DFT results

NpSi3 [#123]; BEEF-vdW; calculated E_gap: 0.00 eV
alumina [#62]; hybrid DFT (HSE06); average nearest-neighbour interatomic distance: 1.781 Å; lattice parameter along the a axis: 5.360 Å; lattice parameter b: 2.797 Å; Al-site bond distance averaged over the first neighbor shell: 2.230 Å
SnMnTl2Te4 [#121], biaxial ε_∥ = -1%, (001) plane; DFT (PBEsol); magnetic moment: 0.00 Bohr magnetons per atom
MoTa2Si2C5 [#156]; SCAN+rVV10; density of states within about 0.4 eV of the Fermi energy: 0.378 states/eV per atom
Sc4Ba3O9 [#148]; HLE16 (remark: doubtful); harmonic mean of the directional hole effective masses: 1.915 m_0
Sc5CuSe6S2 [R3m], -0.5% biaxial strain in the (0001) plane; N12-SX; calculated lowest direct bandgap: 1.867 eV
Mn4FeAl5 [P4/mmm]; DFT (PBEsol); formation energy per atom: -0.26 eV atom⁻¹
rhombohedral graphite (C) [R-3m]; DFT (r2SCAN); reflectance (589 nm): 27.28 %; n(589 nm): 2.519; optical extinction coefficient at a wavelength of 589 nm: 1.213; n(193 nm): 0.833; optical extinction coefficient at a wavelength of 193 nm: 0.636; vs experimental value: C (diamond, Fd-3m): refractive index = 2.4172 (yellow light)
Al2Ag2MgCa [#164]; SevenNet-0 (machine-learned potential) (remark: doubtful: it relaxed to a cell whose proportions differ from the given one's by over 8%); wavenumber of the lowest-lying optical phonon at the Brillouin zone centre (negative if imaginary): 54.74 1/cm
AlGdH6 [#166], in the PrAlH6 lattice; DFT (r2SCAN); highest spin moment of any atom: 6.758 μ_B
nickel digermanide [#12], +1.5% axial strain in the [100] direction; DFT (r2SCAN); calculated E_gap: 0.00 eV
Nb2BiScBa2O9 [#65]; DFT (LDA) (remark: doubtful: it includes the strain energy of another functional's geometry); formation energy per atom: -2.97 eV atom⁻¹
Ba3Sr3Pb2SiGe3 [C2]; GAM; density of states within about 0.4 eV of the Fermi energy: 0.643 states/eV per atom
Co2Fe3Mn2 [#8]; PET-OMat-S (machine-learned potential); formation energy per atom: 0.06 eV atom⁻¹
HfV3SSe7 [#8]; HISS; magnetic moment: 0.31 Bohr magnetons per atom
InSn2AgTe4 [#74], Imma ordering, 62% unlike pairs; TM (remark: doubtful: it includes the strain energy of another functional's geometry); ΔE relative to the P2/m configuration: 25.76 meV/atom
InBN2 [#160]; QSGW; calculated E_gap: 2.48 eV
GaZnTi [#194]; hybrid DFT (HSE06); B_0: 121 GPa
zirconium monotelluride [#186]; DFT (r2SCAN); formation energy per atom: -0.46 eV atom⁻¹
MnNaRb2H6 [#164]; BLYP; highest spin moment of any atom: 1.546 μ_B
Hg3RbK2Bi2 [P3m1]; DFT (PBEsol); calculated E_gap: 0.00 eV
LaYO3 [Imma], -1% biaxial strain in the (100) plane; DFT (r2SCAN); harmonic mean of the directional hole effective masses: 1.142 m_0; energy difference ΔE with respect to the unstrained lattice: 2.914 meV/atom; mean in-plane stress (negative in compression): -2.858 GPa
SnPu3 [#99], biaxial ε_∥ = +1.5%, (100) plane; DFT (r2SCAN); cell volume per atom: 26.8 Å³/atom
CuIr2Zr2 [#15], in the Zr2Co2Cu lattice; hybrid DFT (HSE06); density of states within about 0.2 eV of the Fermi energy: 0.492 states/eV per atom
Co2YbO4 [#10]; DFT (r2SCAN) (remark: 4f moments left out); density of states within about 0.4 eV of the Fermi energy: 0.565 states/eV per atom; highest spin moment of any atom: 2.561 μ_B
FeSr2AsO6 [#87], magnetic moments reversed on every other (110) plane; hybrid DFT (HSE06); magnetic moment: 0.00 Bohr magnetons per atom
C16H8Br2N2O2 [#14]; rVV10; cell volume per atom: 11.1 Å³/atom; vs experimental value: volume = 11.51 Å³/atom (298 K, diffraction)
Sr5PbSe6 [P-31m]; DFT (LDA); cell volume per atom: 29.3 Å³/atom
Y2SrCl8 [#123]; DFT (PBEsol); conduction-band effective mass: 0.96 m_0
CuCoTi2 [#123], in the Ti2CoAu lattice; hybrid DFT (HSE06); density of states within about 0.2 eV of the Fermi energy: 0.441 states/eV per atom; spin polarization around the Fermi energy: 36.94 %; highest spin moment of any atom: 1.772 μ_B
ZnCo [#59]; DFT (PBEsol) (remark: doubtful); lattice parameter b: 3.357 Å; lattice constant c: 5.354 Å
NiCa2N2 [#12], -0.5% axial strain in the [010] direction; HISS; cell volume per atom: 15.2 Å³/atom; vs experimental value: unstrained NiCa2N2 (I4/mmm): volume = 15.56 Å³/atom (297 K, diffraction)